* galena (PbS), using r2SCAN+D4 cell and atomic positions: r²SCAN electronic dielectric constant 14.2; vs expt.: electronic permittivity 18.4 (NaCl type, 77 K)
* rock-salt YbS (Fm-3m): PBE0 electronic dielectric constant 6.03
* Pb4FeSb6S14 (P21/c): PBE+U (remark: it relaxed far from the starting structure) electronic dielectric constant 11.5
* CdSb (Pbca), on the r2SCAN+rVV10 structure: r²SCAN electronic dielectric constant 20.4
* Sr2CuO2Br2 (I4/mmm), on the r2SCAN+rVV10 structure: r2SCAN+rVV10 with independent particles and r2SCAN+rVV10's gap electronic dielectric constant 5.55
* aragonite (CaCO3): revPBE+D3 electronic dielectric constant 2.87; vs expt.: CaCO3 (calcite, R-3c): electronic permittivity 2.683 (in the basal plane, extrapolated from visible refractive index, refractive index dispersion)
* corundum-type Mg4Ta2O9 (P-3c1): HSE electronic dielectric constant 3.46
* hexagonal perovskite Ba5Ta4O15: revPBE+D3 electronic dielectric constant 4.72
* calcite-type MgCO3: DFT-LDA electronic dielectric constant 2.85
* cubic CdF2, using r2SCAN+D4 cell and atomic positions: r²SCAN electronic dielectric constant 2.65; vs expt.: electronic permittivity 2.4 (fluorite)
* B2 TlBr: PBE0 electronic dielectric constant 5.09; vs expt.: electronic permittivity 5.64 (2 K)
* ordered scheelite-type Bi3FeMo2O12, at the HSE06-D3 geometry: HSE electronic dielectric constant 5.13
* Bi2O2Se (I4/mmm), using the r²SCAN-relaxed structure: r2SCAN with independent particles and HSE06's gap electronic dielectric constant 10.2; vs expt.: electronic permittivity 13.3 (single crystal, in the basal plane, infrared reflectivity fit)
* cubic BaSnO3 (Pm-3m), on the r2SCAN+rVV10 structure: r²SCAN electronic dielectric constant 4.31; vs expt.: electronic permittivity 4.3 (cubic perovskite, single crystal, 300 K, spectroscopic ellipsometry)
* Li2MoO4 (R-3): r²SCAN electronic dielectric constant 2.78
* TmFeO3 (Pnma): B3LYP electronic dielectric constant 5.25
* MgAl2O4 spinel (Fd-3m), using r2SCAN+D4 cell and atomic positions: r²SCAN electronic dielectric constant 2.90; vs expt.: electronic permittivity 2.96 (square of refractive index)
* rock-salt NaF (Fm-3m): GGA-PBE electronic dielectric constant 1.86; vs expt.: electronic permittivity 1.74 (rocksalt, long-wavelength electronic)
* zinc-blende CdTe (F-43m): PBE0 electronic dielectric constant 6.96; vs expt.: electronic permittivity 7.1
* CsCl-type CsI (Pm-3m): HSEsol electronic dielectric constant 3.22; vs expt.: electronic permittivity 3 (CsCl type, infrared reflectivity oscillator fit)
* Bi12GeO20 (I23): HSEsol electronic dielectric constant 5.42
* rock-salt SrS (Fm-3m): PBE+D3 electronic dielectric constant 4.70; vs expt.: electronic permittivity 4.36 (rock-salt)
* chalcopyrite CdSnP2: GGA-PBEsol electronic dielectric constant 13.3; vs expt.: electronic permittivity 10 (chalcopyrite)
* 1T-ZrS2 (P-3m1): BLYP (remark: it relaxed far from the starting structure) electronic dielectric constant 4.62; vs expt.: electronic permittivity 9.23 (in the basal plane, infrared reflectivity)